Computed values

L12 Co3Ti (ε_biax = -1.2% in the (111) plane) was studied in MEAM (force field), where its volume equals 11.5 Å³ per atom. Experimentally, unstrained Co3Ti (Pm-3m) has a volume of 11.80 Å³/atom (diffraction).
ordered MgSe0.6Te0.4 (space group Imm2, orthorhombic) was studied in MS0, where its formation energy equals -1.21 eV per atom.
HfRu2Si (space group Fm-3m, cubic) was studied in PET-OMAD-S (machine-learned potential), where its shear modulus (Hill average) equals 115.6 GPa, its Young's modulus (Hill average) equals 298.2 GPa, its elastic constant C11 equals 420.3 GPa, its elastic constant C12 equals 144.1 GPa, its elastic constant C44 equals 102.7 GPa and its Poisson's ratio (Hill average) equals 0.289.
Within r²SCAN, F6NiRh (space group R-3, rhombohedral) is found to have a density of 4.870 g/cm³, a mean distance to the nearest neighbour of 1.932 Å, a lattice constant a of 4.915 Å, a lattice constant c of 13.47 Å and a mean distance from the Ni site to its 6 nearest neighbours of 1.964 Å.